First-principles data

formula; space group; system; expt.; theory; remark; result
delta-Al₃Pd₂; -; -; -; hybrid DFT (HSE06); -; calculated band gap 0.00 eV
ScNaK₂F₆(100) surface; I4/m; 11.9 Å film; -; DFT (LDA); doubtful: it includes the strain energy of another functional's geometry; surface energy 0.72 J/m2
TlAgI₂; I4/mcm; neutral interstitial lithium, 32-atom cell, from the pure elements; -; vdW-DF-C09; doubtful: it includes the strain energy of another functional's geometry; defect formation energy -0.40 eV
Mo₉W₂(100) surface; C2/m; 9.6 Å film; -; SOGGA; -; work function 4.38 eV
InPtRhHf(100) surface; I4̄m2; 8.4 Å film; -; DFT (LDA); doubtful: it includes the strain energy of another functional's geometry; surface energy 2.12 J/m2
GeSe2; I-42d; -; GeSe2 (P21/c): band gap = 2.74 eV (at an unstated temperature); hybrid DFT (HSE06); -; "calculated widest gap near the Fermi level 2.614 eV; calculated gap between filled and empty levels 2.614 eV"
ordered Ga₀.₅Al₀.₅As₀.₂₅Sb₀.₇₅(010) surface; Cm; 6.4 Å film; -; DFT (r2SCAN); -; ionization energy 5.08 eV
Pd₆B; C2/c; neutral boron self-interstitial, 42-atom cell, B-rich; -; DFT (r2SCAN); -; defect formation energy -0.81 eV